formula  method  mean atomic volume [Å³/atom]  measured
1T-palladium ditelluride  DFT (r2SCAN)  25.1  volume 23.90 Å³/atom (113 K, diffraction)